Simulation summary

Ag1 In1 (space group #221) by PET-OMAD-S (machine-learned potential) => volume 20.1 Å^3/atom
La2PbSnO6 (space group P4/mmm) by SevenNet-l3i5 (machine-learned potential) => volume 15.9 Å^3/atom
HgZn5Se2Te4 (space group P3m1) by Stillinger-Weber (force field) => volume 27.3 Å^3/atom
K4 Ni1 Pt1 (space group #166) by PET-OMat-S (machine-learned potential) => volume 38.4 Å^3/atom
Au1 Li3 (space group #225) by PBE+D3 => volume 14.1 Å^3/atom [measured: volume = 15.64 Å³/atom (diffraction)]
Nb4 O1 P2 (space group #187), pressurized to 2 GPa by GGA-PBEsol => volume 15.2 Å^3/atom
Sn3Ge7 (space group R3m), +0.75% biaxial strain in the (0001) plane by GGA-PBEsol => volume 27.2 Å^3/atom
spinel ZIS by SevenNet-l3i5 (machine-learned potential) => volume 22.2 Å^3/atom [measured: volume = 21.21 Å³/atom (diffraction)]